Simulation summary

With r²SCAN, we obtain for vanadium diffusion by exchange with a vacancy in Nb4N3 (I4/mmm) (occupying the Nb lattice site, associated with a missing Nb atom) (remark: not checked against measurements; activation energies built on it missed their lab check) an Em in the (001) plane of 3.36 eV, an Em (3D), upper bound of 4.26 eV and an E_saddle,max (solute hops) − E_min (solute–vacancy pair) of 2.97 eV. With r²SCAN, we obtain for a beryllium substitutional in cubic diamond (C) (defect charge of -2) (remark: such values missed their lab check; one k-point can split like atoms by about 0.3 eV) a mean initial-state C 1s binding energy shift of 4 atoms at 1.6 Å from the defect centre, relative to the pristine crystal of -4.34 eV and a mean initial-state C 1s binding energy shift of 11 atoms at 2.5 Å from the defect centre, relative to the pristine crystal of -1.85 eV. Calculations on Cl trapped at a vacancy of Hf in HfC (Fm-3m) (Cl coordinated by 5 Hf and 5 C, host C displaced from the lattice sites) with r²SCAN yield a closest Cl-Hf contact of 2.49 angstrom, a closest Cl-C contact of 2.97 angstrom, a d(Cl–V_C) with the vacancy at the nearest ideal C site of 0.27 angstrom and a distance from Cl to the nearest Hf vacancy of 2.1 angstrom. With r²SCAN, we obtain for substitutional Mg on the Si site at the Si-terminated CoSi2(111)/β-Si3N4(0001) coincidence interface (solute at its lowest-energy site, one per 0.49 nm², with Si3N4 strained -1.2% and -1.2% to fit a 4:1 surface-cell match at 0° rotation) (remark: an idealized interface, with no sites tried inside the Si3N4) a solute-to-nearest-N distance for the Mg solute of 1.93 angstrom, a solute-to-nearest-Co distance for the Mg solute of 2.41 angstrom, a solute-to-nearest-Si distance for the Mg solute of 2.59 angstrom, a Bader charge on the Mg solute atom of 1.62 e and a Voronoi volume of the Mg solute of 15.4 Å^3. Calculations on flat-held layered hexagonal GaN containing P substituents on 2.08% of anion sites (Ga48PN47 supercell, cell shape and volume relaxed to zero stress) with GGA-PBEsol (remark: not checked against measurements) yield an a-axis length of 3.317 angstrom and a lattice parameter c of 4.785 angstrom. With DD-r2SCAN, we obtain for the complex formed by tantalum on the hafnium site and carbon on the oxygen site in ordered Hf0.5Zr0.5O2 (Pc) (chemically ordered alloy, most stable configuration at every charge state) (remark: not checked against measurements) a min eig(Pij), elastic dipole tensor, q = -1, EF − E_VBM = 0 (positive for expansion) of 0.7 eV, a second-largest principal value of the elastic dipole tensor Pij at q = -1 with the Fermi level at the valence band edge (positive sign for expansion) of 5.8 eV and a largest principal value of the elastic dipole tensor in charge state -1 with the Fermi level at the VBM (positive for lattice expansion) of 7.3 eV. Calculations on a Zn atom (bonded to 4 O; 3.59 Å from the defect) at interstitial H (charge -1; as a hydroxyl; nearest metals In at 2.4 Å, Ga at 2.5 Å, In at 2.5 Å, In at 2.6 Å and Zn at 2.7 Å) in amorphous In-Ga-Zn-O (In:Ga:Zn = 4:1:1) with r²SCAN (remark: not checked against measurements; a learned potential made the glass; it may ionize in a larger cell; metals trap two of the electrons, and in HSE06 such forms are almost never as stable as charge +1; includes a lasting rearrangement of the glass; without the cell's charged background, about 0.2 eV higher per unit of positive charge; with the core hole its sign may differ) yield an initial-state contribution to the Zn 1s binding energy shift from the average over Zn atoms in the defect-free film of -0.10 eV and an initial-state ΔBE(Zn 1s) vs. the same atom without the defect of 0.00 eV. Calculations on a carbon vacancy close to the interface between an Al2O3 overlayer and 4H-SiC(0001) (4.0 Å into the 4H-SiC from interface 1, the Si face, (0001), of 4H-SiC against Al2O3, at a site bonded to 4 Si, Fermi level at the VBM of 4H-SiC, against graphite) with r²SCAN (remark: one site in one model; not checked against measurements) yield a ΔHf (q = +2) of 2.39 eV, a ΔHf (q = +1) of 3.48 eV, a ΔHf (q = 0) of 4.78 eV, a ΔHf (q = -1) of 7.10 eV and a ΔHf (q = -2) of 9.48 eV. Calculations on an O atom (bonded to 2 In and 1 Ga at 1.82 to 2.20 Å) in amorphous In-Ga oxide (In:Ga = 1:2) (defect-free, quenched sample 7) with r²SCAN (remark: such values missed their lab check; a learned potential made the glass) yield a ¹⁷O NMR quadrupolar coupling parameter C_Q of 5.60 MHz and an asymmetry ηQ of the quadrupole coupling tensor of 0.86. With r2SCAN+rVV10, we obtain for the reaction Zr-O-H* + GaMe3 → Zr-O-GaMe2* + CH4 (next cycle's ligand exchange; following O-H* + ZrCl4 → O-ZrCl3* + HCl and then O-ZrCl3* + H2O → O-ZrCl2(OH)* + HCl and then O-ZrCl2(OH)* + H2O → O-ZrCl(OH)2* + HCl and then O-ZrCl(OH)2* + H2O → O-Zr(OH)3* + HCl; the grafted Zr is bonded to one O and one OH of the surface) on hydroxylated α-cristobalite SiO2(101) (single silanols, 4.9 OH/nm²) (in-plane supercell area of 1.63 nm²) (remark: this method missed its lab check on barriers) an activation energy Ea measured from the adsorbed state of 0.80 eV, an ETS relative to the separated reactants of -0.19 eV, a reverse activation energy relative to the adsorbed products of 1.43 eV and an effective barrier with desorption included (largest climb from any state to a later one along the reaction path) of 0.80 eV. With RPBE, we obtain for GeTe (R3m) (polar rhombohedral structure, in biaxial tension in (10-10), equal strains in the plane, free along its normal) (remark: not checked against measurements; in r2SCAN an instability sets in before the peak) a theoretical biaxial strength at the first true-stress peak of 2.71 GPa and an engineering strain at the ideal biaxial strength of 14 %. With harmonic transition-state theory on optB88-vdW//rev-vdW-DF2, we obtain for the reaction Ru(cymene)(chd)* + O* → Ru(cymene)* + cyclo[CH(O)CH2CH2CHCHCH]* on Ru(10-15) (chd: 1,3-cyclohexadiene, cymene: p-cymene) (remark: the same calculation in rev-vdW-DF2 missed its lab check on barriers; an adsorbate's ring lies on the surface, and has nearly left its metal; the barrier may be far too high, as the path may not begin at the reactant's lowest pose; only an estimate, as no saddle converged) a log10 of the forward rate constant in s⁻¹ at 200 °C, per site at unit coverages of -2.3, a log10 of the forward rate constant in s⁻¹ at 300 °C, per site at unit coverages of 0.5, a log10 of the forward rate constant in s⁻¹ at 400 °C, per site at unit coverages of 2.5 and a log10 of the reverse rate coefficient in s⁻¹ per surface site at 300 °C, for unit coverages of the reacting species of 6.2. Calculations on Al on Ti's site next to a vacancy of O in tetragonal SrTiO3 (I4/mcm) (charge +2, spin 1/2, on the O site with 4 Sr and 2 Ti at a mean 2.49 Å, about C1 symmetry, nucleus: Sr with 11 O at 2.64 to 2.80 Å, 2.67 Å from the atom with the most spin) with r2SCAN on HSE06 geometries (remark: some of the distortion may be the host's own) yield an electric quadrupole coupling constant of strontium-87 of -24.3 MHz and a site spin magnetisation (Voronoi-cell integration) of -0.004 electrons. With HSE06 on r2SCAN geometries, we obtain for an O atom (bonded to 1 Ga and 3 Zn; 3.12 Å from the defect) at an O vacancy (charge 0; the missing O was bonded to 3 Ga; nearest metals Ga at 1.4 Å, Ga at 1.7 Å, Ga at 2.4 Å, Zn at 3.4 Å and Zn at 3.7 Å) in a-Ga-Zn-O (cation ratio Ga:Zn = 1:2) (remark: such values missed their lab check; a learned potential made the glass; includes a lasting rearrangement of the glass) a ¹⁷O NMR quadrupolar coupling parameter C_Q of -2.01 MHz. Calculations on Sc-doped antipolar orthorhombic Pbca HfO2 with 12.5% Sc on the cation sites and 3.12% charge-compensating O vacancies on the O sites (epitaxially strained to the (001) plane of the polar phase at 0% biaxial strain, in its own lowest-energy orientation, single Hf28Sc4O62 SQS) with r²SCAN (remark: not checked against measurements) yield a total energy difference with respect to the Pca2_1 ferroelectric film of -7.6 meV per formula unit. Calculations on gaseous BMe2(OSiH3) (name: dimethyl(siloxy)borane) with binary-encounter-Bethe (BEB) theory on G0W0 levels//ωB97X-D3(BJ) (remark: not checked against measurements) yield an electron-impact TICS at 100 eV of 13.5 Å², an electron-impact TICS at 200 eV of 10.6 Å², an electron-impact TICS at 500 eV of 6.18 Å² and an electron-impact TICS at 1000 eV of 3.74 Å². Calculations on SiH2I2* dissociating to SiHI2* + H* on Ni/Si-terminated NiSi(111) at 0.6 iPr-dad/nm² (1.54 nm² cell, iPr-dad: 1,4-diisopropyl-1,4-diazabutadiene) with RPBE//rev-vdW-DF2 (remark: an adsorbed state may be short-lived; a lower path, on which other bonds change too, may exist; further bonds break past the saddle) yield an activation energy (Ea) relative to the adsorbed reactant state of 1.26 eV. Calculations on Ru substituting for Al at the coincidence interface of Al-terminated θ-CuAl2(001) with Ti(0001) (one solute atom per 1.08 nm², matched at 3:15 surface cells, rotated by 15°, Ti strained by 0.1% and -3.6%) with r²SCAN (remark: this method missed its lab check; an idealized interface, with no sites tried inside the Ti; the partner has distorted; the host has moments that may be an artifact; the interface was relaxed in a higher electronic state; the conductor would break within itself first; the fracture surfaces are metastable) yield a Rice-Wang ΔW_sep per solute, solute retained on the cleaved Ti surface (< 0 embrittling) of 1.24 eV and a solute-induced change in work of separation, with the solute on the Ti side after fracture of 0.18 J/m2. Calculations on Cl–H bond scission of HCl* to Cl* + H* over the Si/Ti termination of Ti5Si3(0001) with rev-vdW-DF2 (remark: this method missed its lab check; the program warned about an electronic state; the saddle is mainly another motion than the bond's breaking) yield an activation energy (Ea) relative to the adsorbed reactant state of 0.01 eV and a saddle-point energy with respect to the gaseous reactant of -0.47 eV. Calculations on the reaction [CH3][N]1[SiH]2[N]([CH3])[C]12[CH3]* → [CH3][N]1[Si]2[N]([CH3])[C]12[CH3]* + H* on Co(0001) with rev-vdW-DF2 (remark: this method missed its lab check; it probably has a faster way to split) yield an activation energy (Ea) relative to the adsorbed reactant state of 0.00 eV and a saddle-point energy with respect to the gaseous reactant of -3.41 eV. Calculations on an O atom (bonded to 2 O) of intact adsorbed O3 on clean monoclinic HfO2(001) slab (coverage 0.95 × 10¹⁴ cm⁻²) with HSE06 ΔSCF on r2SCAN+rVV10 geometries (remark: not checked against measurements; the surface is metastable, as it has a lower form; at best metastable, as a reacted form is lower; a bond of the surface opens; less sure, as electrons probably drifted into a level that the hole pulls down) yield a ΔEB(O 1s) vs. gaseous O3 (O bonded to 2 O) of -6.71 eV. With DD-r2SCAN, we obtain for the complex formed by an oxygen vacancy and lanthanum on the aluminum site in corundum (Al2O3) (M_tot = 0 μ_B at q = 0, M_tot = 1 μ_B at q = -1) (remark: such values missed their lab check) a 0 K emission peak width (FWHM) for capture of a VBM hole by the -1 charge state of 0.65 eV. With r2SCAN+rVV10, we obtain for a Si atom (in C3H9Si; bonded to 3 C, and to F of the surface) of reacted SiMe3Cl (split into C3H9Si (on F) and Cl (on Al)) on AlN(0001), with three F for every four top Al atoms (coverage 1.00 per nm²) (remark: the slab has an unscreened polarization field; other products may be lower) a length of the shortest silicon–carbon bond of 1.83 angstrom, a longest Si–C bond of 1.85 angstrom, a Si–F bond length to the surface of 1.80 angstrom and a height relative to the topmost heavy atom of the surface before adsorption of 1.8 angstrom. With r²SCAN, we obtain for an O atom (bonded to 3 Ga; 3.02 Å from the defect) at interstitial H (charge -1; as H on metal; nearest metals Ga at 1.5 Å, Ga at 2.5 Å, Ga at 2.8 Å, Ga at 2.9 Å and Ga at 2.9 Å) in a-Ga-Zn-O (cation ratio Ga:Zn = 5:1) (remark: such values missed their lab check; a learned potential made the glass; usually not the lowest form at this charge; includes a lasting rearrangement of the glass) a ¹⁷O NMR quadrupolar coupling parameter C_Q of 5.68 MHz and an asymmetry ηQ of the quadrupole coupling tensor of 0.19. Calculations on an ordered monolayer of the sulfonic acid C18H38O3S (R-SO3H → RSO3* + ½ H2, R = octadecyl) on bare Ir(111) (4.49 molecules per nm², 2 per cell) with rev-vdW-DF2 yield a tail gauche bond count of 0 per cell, a mean number of adsorbate–substrate bonds of 2.5 per molecule and a mean d(O_mol–Ir_surf) of 2.20 angstrom. Calculations on interstitial B at the C core of the basal 30° Shockley partial in SiC (P6_3mc) (4H polytype, Burgers vector 1/3⟨1-100⟩, line along ⟨11-20⟩, glide plane (0001), core structure: glide set, with its core atoms paired along the line, one defect per 12.3 Å of line) with r²SCAN (remark: this method missed its lab check in Si) yield a defect–dislocation binding energy at EF = EV + 0.44 eV, positive for attraction of 4.44 eV and a defect–dislocation binding energy at EF = EV + 1.85 eV, positive for attraction of 5.61 eV. With r²SCAN, we obtain for BAs (F-43m) (under a constant hydrostatic tension of 2 GPa) a unit cell dimension a of 4.810 angstrom. Measurements on BAs (F-43m) at ambient pressure find a = 4.78 Å (powder X-ray diffraction). Calculations on a Zn atom (bonded to 4 O; 2.41 Å from the defect) at interstitial H (charge -1; as H on metal; nearest metals Ga at 1.6 Å, Zn at 2.3 Å, Zn at 2.4 Å, Ga at 2.7 Å and Zn at 3.1 Å) in amorphous In-Ga-Zn-O (In:Ga:Zn = 1:3:2) with r²SCAN (remark: such values missed their lab check; a learned potential made the glass; usually not the lowest form at this charge) yield a C_Q(⁶⁷Zn) of -21.7 MHz and an asymmetry ηQ of the quadrupole coupling tensor of 0.65. With r²SCAN, we obtain for CuI (F-43m) (tensile axis ∥ [110], all other σij = 0) (remark: past the first instability in r2SCAN) a frequency of the softest non-translational phonon mode in a small supercell under 17.5% tensile strain (negative values denote imaginary modes) of -0.57 THz. Calculations on Pb on Ga's site in wurtzite GaN (P63mc) (charge -1, atom: Pb with 4 N at 2.33 to 2.41 Å, part of the defect) with HSE06 ΔSCF on r2SCAN geometries (remark: such values missed their lab check, which had only other elements; the frozen core may make Pb's shifts too large) yield a Pb 4f binding energy minus that of lead substituting for gallium in charge state +1 of -2.26 eV. With GGA-PBEsol, we obtain for the band of the symmetric Al-N stretch of N bonded to two Al and two C (mixed with the motion of the slab's own bonds; one mode per cell) at the reacting site after the step SiMe3* → SiMe2* + Me* (earlier: SiMe3(NMe2) dissociates at its bond to NMe2) on uncovered (111) face of aluminum (in-plane cell area of 1.1 nm²) (remark: not checked against measurements; the product may have lower forms) an integrated IR absorption intensity per cell, polarised along the surface normal of 1.4 km/mol. With optB86b-vdW on r2SCAN geometries, we obtain for niobium on the tantalum site in Ta4N3 (I4/mmm) (B1-derived structure with ordered vacancies, energetically preferred inequivalent site) (remark: not checked against measurements) a defect formation energy of dissolved Nb, chemical potentials fixed by bulk Nb and bulk Ta of -0.23 eV.